Simulation summary

Cd₂SrSb₂ (space group P3̄m1) was studied in DFT-HSE06, where its heat of formation equals -0.62 eV per atom.
Within DFT (LDA), rock-salt SnTe (space group Fm3̄m) is found to have a heat of formation of -0.27 eV per atom. Measurements on it find a formation enthalpy of -61.3 kJ/mol (298 K).
Within DFT-PBEsol, Ni₃TeO₆ (space group R3) is found to have a heat of formation of -0.85 eV per atom. Experimentally, it has a formation enthalpy of -1265 kJ/mol (powder, 298 K, transpiration vapour pressure).
Within r2SCAN+rVV10, GaBa₂Se₄ (space group P2₁/c) is found to have a heat of formation of -1.69 eV per atom.